First-principles data

Within r²SCAN, Hf2ZrNi2AuZn3 in Amm2 is found to have a computed E_gap of 0.00 eV.
TiRuCl₆ (titanium ruthenium chloride) in P31m, no. 157 was studied in r²SCAN+U+rVV10, where its computed E_gap equals 1.21 eV.
Within HSE, RbO₈ in C2/m, no. 12 is found to have a computed E_gap of 0.00 eV.
In₂BePo₄ in I4̄, no. 82 was studied in HSE, where its computed E_gap equals 0.86 eV.
Within HSE, Cr2Te2BrCl in Pmm2 is found to have a computed E_gap of 0.00 eV.
Experiment gives Rb2ZrBr2Cl4 (alloy, Fm-3m) an optical gap of 3.78 eV (optical band gap). Within HSE, Rb2ZrBr2Cl4 in I4/mmm is found to have a computed E_gap of 4.25 eV.
Within r²SCAN, MnPd₄ intermetallic in I4/m, no. 87 is found to have a computed E_gap of 0.00 eV.
C21H16N2O in Cc was studied in r²SCAN+rVV10, where its computed E_gap equals 1.70 eV.
Li3Y2ScTe6 in C2/m was studied in HSE, where its computed E_gap equals 1.48 eV.
Bi₂YbO₄Cl in P4/mmm, no. 123 was studied in HSE, where its computed E_gap equals 2.47 eV.
Hf₂S (hafnium sulfide) in P3̄m1, no. 164 was studied in HSE, where its computed E_gap equals 0.00 eV.
KMgN₂H₃ in Pnma, no. 62 was studied in HSE, where its computed E_gap equals 3.11 eV.
YPdCuSn in F-43m was studied in HSE, where its computed E_gap equals 0.00 eV.
KSr₂NpBr₈ (potassium strontium neptunium bromide) in P2/m, no. 10 was studied in HSE, where its computed E_gap equals 3.78 eV.
Rb₂Cr₂O₇ (rubidium chromium oxide) in P2₁/c, no. 14 was studied in HSE, where its computed E_gap equals 4.35 eV.
In experiments on Ca2SnO4 (Pbam), the band gap is 5.05 eV. Ca₂SnO₄ (calcium tin oxide) in P4₂/ncm, no. 138 was studied in r²SCAN, where its computed E_gap equals 3.80 eV.
Fe2IrO6 in P42/mnm was studied in HSE, where its computed E_gap equals 0.62 eV.
Within HSE, Rb₅H₄Cl in Immm, no. 71 is found to have a computed E_gap of 4.19 eV.
BaAg₂Hg₂O₄ (barium silver mercury oxide) in P4/nbm, no. 125 was studied in HSE, where its computed E_gap equals 2.04 eV.
Within HSE, NdNbO₄ (neodymium niobium oxide) in C2/c, no. 15 (remark: 4f levels left out) is found to have a computed E_gap of 5.29 eV.
Within HSE, Mg₆GaO₈ (magnesium gallium oxide) in Fm3̄m, no. 225 is found to have a computed E_gap of 0.00 eV.
Within r²SCAN+rVV10, Bi2Se2IBr in P3m1 is found to have a computed E_gap of 1.44 eV.
Within HSE, TiCsON in Pca2₁, no. 29 is found to have a computed E_gap of 3.61 eV.
Within HSE, RbSeH·H₂O in Cmc2₁, no. 36 is found to have a computed E_gap of 4.09 eV.